First-principles data

- rock salt ZrC: AM05 C44 155.4 GPa, Poisson's ratio (Hill) 0.208, polycrystalline longitudinal elastic wave velocity vl 8.299 km s⁻¹, transverse wave speed cT in a polycrystalline solid 5.037 km s⁻¹, θD from the mean sound velocity 710.3 K; vs measured: C44 159 GPa (rock salt, single crystal), Poisson's ratio 0.19 (298 K), longitudinal speed of sound 8.24 km/s (298 K), Debye temperature 700 K (from elastic constants, per gram-atom basis, average or preferred value)
- TaCo2Ag (space group #225): PET-OMat-S (machine-learned potential) isotropic shear modulus μ (Hill approximation) 54.74 GPa, isotropic Young's modulus in the Voigt–Reuss–Hill (VRH) scheme 150.1 GPa, C11 222.1 GPa, C12 180.3 GPa, C44 101.9 GPa, Poisson's ratio (Hill) 0.371
- Al2Ga2SiO8 (space group C2/m), +1.6% uniaxial strain along [100]: DFT (LDA) theoretical Eg (direct) 3.265 eV
- RhIr3O8 (space group #65): MACE-MPA-0 (machine-learned potential) atomic volume 11.1 Å³ per atom
- WNb3Se7Te (space group #156), -1.5% (0001) biaxial strain: PBE+D3(BJ) strain-induced change in total energy 5.874 meV per atom, half-trace of the in-plane stress tensor (compression negative) -2.740 GPa
- B2 ZrRu: DFT-PBEsol atomic volume 16.9 Å³ per atom; vs measured: volume 17.21 Å³/atom (diffraction)
- CuAlC2O6 (space group #148), -0.75% (0001) biaxial strain: DFT-PBEsol atomic volume 8.9 Å³ per atom
- In2Ga3AlP6 (space group #156): SevenNet-l3i5 (machine-learned potential) (remark: without LO-TO splitting) ω_max(Γ) 394 cm^-1
- cubic perovskite CsCaF3 (space group Pm-3m): DFT-PBE theoretical VBM–CBM gap 6.93 eV
- Al6P5As (space group Pm): DFT-PBEsol atomic volume 20.9 Å³ per atom
- PdCu5Sn2 (space group Pm), -0.5% uniaxial strain along [100]: DFT (r2SCAN) atomic volume 14.4 Å³ per atom
- HfTi3NbN5 (space group I4mm): DFT (LDA) D(E) averaged from about 0.2 eV below to about 0.2 eV above EF 0.372 states/eV per atom
- Cu2HgSiTe4 (space group #82): DFT-PBE crystal density 6.202 g/cm³, mean nearest-neighbour (NN) spacing 2.625 Å, cell parameter a 6.141 Å, c 12.30 Å, ⟨dNN⟩ (Te site, 4-fold coordination) 2.665 Å; vs measured: Cu2HgSiTe4 (tetragonal, I-42m): density 6.5416 g/cm³ (calculated from X-ray cell)
- InAl2PAs2 (space group #44): TPSS theoretical Eg (direct) 1.530 eV
- zinc blende Si0.5Ge0.5, -1.5% (001) biaxial strain: PBE0@PBE theoretical Eg (direct) 3.321 eV
- FeSi-type RuSi: HSE06@PBE theoretical VBM–CBM gap 0.49 eV; vs measured: band gap 0.31 eV (activated resistivity)
- Ti3V3Al2C4 (space group #156), in the Ti3Nb3Al2C4 lattice: DFT-PBEsol theoretical VBM–CBM gap 0.00 eV
- ordered Sn0.75Ge0.25S2, sheet, +3% uniaxial strain along the shortest lattice vector: DFT (r2SCAN) EA 5.62 eV
- Na3PAs2I2 (space group #42): PET-OMAD-S (machine-learned potential) isotropic shear modulus μ (Hill approximation) 7.15 GPa, isotropic Young's modulus in the Voigt–Reuss–Hill (VRH) scheme 17.54 GPa, Poisson's ratio (Hill) 0.227, polycrystalline longitudinal elastic wave velocity vl 2.494 km s⁻¹, transverse wave speed cT in a polycrystalline solid 1.483 km s⁻¹, θD from the mean sound velocity 153.7 K
- GaAl2B3N6 (space group #156), under 4 GPa pressure: r2SCAN+rVV10 atomic volume 8.0 Å³ per atom
- Sc2ZnSiO6 (space group P-6m2): MACE-MPA-0 (machine-learned potential) isotropic shear modulus μ (Hill approximation) 33.32 GPa, isotropic Young's modulus in the Voigt–Reuss–Hill (VRH) scheme 90.75 GPa, C11 204.7 GPa, C12 151.8 GPa, C13 93.88 GPa, C33 88.24 GPa
- HfPdPb (space group #63), under 10 GPa pressure: CHGNet 0.3.0 (machine-learned potential) atomic volume 18.9 Å³ per atom
- In3ScAl2N6 (space group P31m): DFT-PBE bulk modulus K 145 GPa
- Co3P2O9 (space group I4cm): PBE+U magnetic moment 0.21 μB per atom